First-principles data

compound; space group; system; method; remark; result; observed
Co; Fm-3m; (111) surface, 8.0 Å film; DFT-PBEsol; -; E_surf 2.43 J m⁻²; Co (Fm-3m): mean surface energy = 2.282 J/m² (high temperature, near melting point)
Mn3As2; C2/m; -; DFT-PBEsol; -; "density of states within about 0.2 eV of the Fermi energy 0.869 states/eV per atom; spin polarization P close to the Fermi level -12.94 %; largest atomic spin magnetic moment 2.786 Bohr magnetons"; ordered moment = 4.48 μB (for Mn, give or take 0.13, the largest of four Mn sites, at 3 K, by neutron diffraction, on a powder)
Mo(001) surface; Im-3m, No. 229; 9.5 Å film; DFT-PBEsol; -; vacuum work function 3.94 eV; work function = 4.53 eV (bcc, single crystal, (001) face)
zinc hafnium tin oxide (Zn2HfSnO6); R3, No. 146; -; WC; doubtful; directional harmonic mean hole mass ⟨1/mh*⟩⁻¹ 3.836 mₑ; -
hafnium oxide (HfO2); P42/nmc, No. 137; (100)-oriented surface, 5.3 Å film; DFT-r2SCAN; -; ionisation energy 4.83 eV; -
Cd3Hg2SeTe4; I-4m2; (100) surface, 9.3 Å film; WC; -; ionisation energy 5.17 eV; -
ordered TiSi0.5Ge0.5(010) surface; Cmmm, No. 65; 8.6 Å film; DFT-PBEsol; -; E_surf 1.24 J m⁻²; -
thortveitite-type In2Ge2O7; C2/m; -; DFT-HSE06; -; computed band gap 4.08 eV; band gap = 4.43 eV